First-principles data

At the r2SCAN+rVV10 level, monoclinic NaSc36As32Te8 (space group C2/m) shows a volume of 22 Å³/atom.
According to r2SCAN, monoclinic MnIrTe4 (space group P2/m) has a volume of 26 Å³/atom.
According to r2SCAN, CsRhO2 (space group P63/mmc) has a volume of 15 Å³/atom.
According to HSE06, GdYGaAlO6 (space group P-1) has a volume of 11 Å³/atom.
According to r2SCAN+rVV10, CaSnF6 (space group P42/mcm) has a volume of 13 Å³/atom.
According to r2SCAN+rVV10, trigonal MoGaAl (space group P3212) has a volume of 15 Å³/atom.
At the r2SCAN level, rhombohedral Zr2TaRe3 (space group R-3m) shows a volume of 18 Å³/atom.
According to r2SCAN, monoclinic Ca4Pd4GeSb (space group C2/m) has a volume of 22 Å³/atom.
According to r2SCAN, orthorhombic NaV2O5 (space group Pmmn) has a volume of 12 Å³/atom. Experiment gives NaV2O5 (Pmmn) a volume of 12.12 Å³/atom (diffraction).
According to r2SCAN, orthorhombic Ta2NbCo3Si3 (space group Imm2) has a volume of 15 Å³/atom.
According to r2SCAN, orthorhombic NiCd (space group Cmcm) has a volume of 15 Å³/atom. When NiCd (Fd-3m) is measured, the volume is 15.41 Å³/atom (293 K, diffraction).
According to r2SCAN, cubic Rb2LiAlF6 (space group Fm-3m) has a volume of 13 Å³/atom.
According to HSE06, CaCdO2 (space group I41/amd) has a volume of 13 Å³/atom.
According to r2SCAN+rVV10, monoclinic Ta8Mo4SbSe23 (space group Cm) has a volume of 22 Å³/atom.
According to r2SCAN, hexagonal Re6C2N (space group P-62m) has a volume of 11 Å³/atom.
At the r2SCAN level, Sr2C2O (space group Pnma) shows a volume of 18 Å³/atom.
According to r2SCAN+rVV10, monoclinic Ca3Sc8In3S16 (space group C2/m) has a volume of 22 Å³/atom.
At the r2SCAN level, rhombohedral boron oxide (space group R-3c) shows a volume of 10 Å³/atom. Experimentally, B2O3 (P3121) has a volume of 9.05 Å³/atom (diffraction).
At the r2SCAN level, Gd8Hf8O27 (space group P-4m2) shows a volume of 14 Å³/atom.
At the r2SCAN level, tetragonal Ir2HgAl3 (space group P4/nmm) shows a volume of 16 Å³/atom.
According to r2SCAN, tetragonal Zn4PtO5 (space group P42/mmc) has a volume of 12 Å³/atom.
According to r2SCAN, hexagonal Pd3PtSb4 (space group P63/mmc) has a volume of 21 Å³/atom.
At the HSE06 level, rhombohedral tellurium trioxide (space group R-3c) shows a volume of 12 Å³/atom. When TeO3 (R-3c) is measured, the volume is 11.35 Å³/atom (diffraction).
According to r2SCAN+U, monoclinic KGdZn6Ni12O32 (space group Cm) has a volume of 10 Å³/atom.
At the r2SCAN+rVV10 level, orthorhombic Mn2Ta3S6 (space group C2221) shows a volume of 17 Å³/atom.
At the r2SCAN+rVV10 level, orthorhombic BiVO2F6 (space group Amm2) shows a volume of 13 Å³/atom.
At the rev-vdW-DF2 level, monoclinic Pt4Br7F9 (space group P2) shows a volume of 18 Å³/atom.
According to PBEsol, Li11Ti24N36 (space group Pmmm) has a volume of 9 Å³/atom.
According to r2SCAN, cubic dysprosium titanate (space group Fd-3m) has a volume of 12 Å³/atom.
According to r2SCAN, orthorhombic Zr5CN4 (space group Cmcm) has a volume of 12 Å³/atom.
According to r2SCAN, Y3Ni8Ge8 (space group P4/mmm) has a volume of 15 Å³/atom.
At the r2SCAN+rVV10 level, tetragonal BaLa2ZnSe5 (space group I4/mcm) shows a volume of 27 Å³/atom.